Computed values

Compound; Space group; Case; Theory; Remark; Result; lab value
ordered GaTe0.5Se0.5; R3m; -; optB88-vdW; -; formation energy from the elements -0.44 eV per atom; -
In2GeSnO7; Cm; -; DFT-LDA; -; formation energy from the elements -1.81 eV per atom; -
AgInSeS; I212121; -; GGA-PBEsol; doubtful: the gap is so narrow that the bands may be crossed or inverted; theoretical energy gap 0.08 eV; -
GaAl2P3; I-4m2; -; GGA-PBE; -; "unit-cell parameter a 3.895 angstrom; c lattice constant 16.51 angstrom; crystal density 2.873 g/cm³; ⟨d_NN⟩ 2.382 angstrom"; -
CoRh2CuAl8; Cmmm; -; PW91; -; D(E) averaged from about 0.4 eV below to about 0.4 eV above E_F 0.414 states/eV per atom; -
SbFeO2F2; C2/c; at 4 GPa; r2SCAN meta-GGA; -; largest local spin magnetic moment μ_spin 4.154 μ_B; -
rock-salt holmium bismuthide; -; -; GGA-PBE; not the ground state; "D(E) averaged from about 0.2 eV below to about 0.2 eV above E_F 8.893 states/eV per atom; mean Fermi velocity ⟨v_F⟩ 0.339 10⁵ m/s; spin polarization ratio near the Fermi energy -96.18 %; largest local spin magnetic moment μ_spin 3.624 μ_B"; ordered moment 10.3 μB (tetragonally distorted rock-salt, antiferromagnetic, single crystal, for Ho, single-crystal neutron diffraction refinement)
Zr3C2; P63/mmc; at 8 GPa; PET-OMat-S (machine-learned potential); -; mean atomic volume 15.2 A^3/atom; -
simple cubic tin; -; -; WC; -; mean atomic volume 28.5 A^3/atom; Sn (I41/amd): volume 27.05 Å³/atom (diffraction)
CSi9; I-4; +4.5% shear strain between [100] and [001]; GGA-PBEsol; -; theoretical minimum vertical band gap 0.807 eV; -
HfTiTa2O8; C222; -; MACE-MPA-0 (machine-learned potential); without LO-TO splitting; maximum zone-center phonon frequency (no LO-TO splitting) 605 1/cm; -
La2YLuO6; P3m1; -; GGA-PBE; -; "unit-cell parameter a 3.794 angstrom; c lattice constant 11.94 angstrom; crystal density 7.115 g/cm³; ⟨d_NN⟩ 2.337 angstrom"; -
GeBiSbTe4; P2; -; PET-OMAD-S (machine-learned potential); -; formation energy from the elements -0.06 eV per atom; -
ordered Hf0.5Ti0.5N; P-6m2; -3% biaxial strain in the (10-10) plane; DFT-LDA; -; "D(E) averaged from about 0.2 eV below to about 0.2 eV above E_F 0.780 states/eV per atom; largest local spin magnetic moment μ_spin 0.000 μ_B"; -
CsNbWO6; Imma; +1.5% biaxial strain in the (100) plane; r2SCAN meta-GGA; -; "directional harmonic mean hole mass ⟨1/m_h*⟩⁻¹ 1.646 m_0; strain-induced change in total energy 5.993 meV per atom; mean in-plane stress (negative in compression) 4.042 GPa"; -
ordered Ga0.5Al0.5N; R3m; at 0.5 GPa; DFT-LDA; -; theoretical minimum vertical band gap 2.592 eV; -
manganese metagermanate ilmenite; -; +2.4% biaxial strain in the (0001) plane; PET-OMat-S (machine-learned potential); -; mean atomic volume 11.3 A^3/atom; unstrained MnGeO3 (Pbca): volume 12.07 Å³/atom (diffraction)
NbWMo2S8; P3m1; +1.5% biaxial strain in the (0001) plane; PBE+D3(BJ); -; "strain-induced change in total energy 6.285 meV per atom; mean in-plane stress (negative in compression) 3.929 GPa"; -
ordered In0.75Al0.25N; Pm; -2.25% uniaxial strain along [010]; GGA-PBE; -; "strain-induced change in total energy 4.327 meV per atom; tension-positive uniaxial stress -4.101 GPa"; -
HfSi2O6; C222; at 3 GPa; B3LYP; -; theoretical energy gap 6.97 eV; -
ZrSi3C2Ge2; Pm; -; GGA-PBE; -; mean first-shell distance at the Zr site 2.354 angstrom; -
In2AlAs3; P3m1; on the lattice of In2AlP3; GGA-PBEsol; -; theoretical minimum vertical band gap 0.746 eV; -
BiRuFe2O6; R3; -; PET-OMat-S (machine-learned potential); -; "G_Hill 47.85 GPa; Hill-averaged Young's modulus 129.1 GPa; c11 238.7 GPa; c12 134.3 GPa; c13 102.8 GPa; c33 163.9 GPa"; -
Nb3V3S8; Pm; -1.2% biaxial strain in the (100) plane; MACE-MPA-0 (machine-learned potential); -; mean atomic volume 18.0 A^3/atom; -
diamond-cubic germanium; -; -; GGA-PBEsol; -; mean atomic volume 22.8 A^3/atom; volume 22.63 Å³/atom (diffraction)
RuSi2; Fm-3m; -; optB88-vdW; -; mean atomic volume 15.5 A^3/atom; -
B2AsSb; R3m; -1% uniaxial strain along [0001]; GGA-PBE; -; theoretical energy gap 0.81 eV; -
tetragonal perovskite BTO; -; -; DFT-LDA; -; lowest zone-center optical phonon frequency (negative if imaginary) -99.25 1/cm; -
wurtzite MgSe; P63mc; -; GGA-PBE; -; mean atomic volume 27.6 A^3/atom; -
Au4NF; P-43m; at 10 GPa; r2SCAN meta-GGA; -; mean atomic volume 17.1 A^3/atom; -
Lu2Pd2Cd; P4/mbm; -; GGA-PBEsol; -; theoretical energy gap 0.00 eV; -
WCrP2Br2; P-6m2; on the lattice of WMoP2Br2; DFT-LDA; -; theoretical energy gap 0.00 eV; -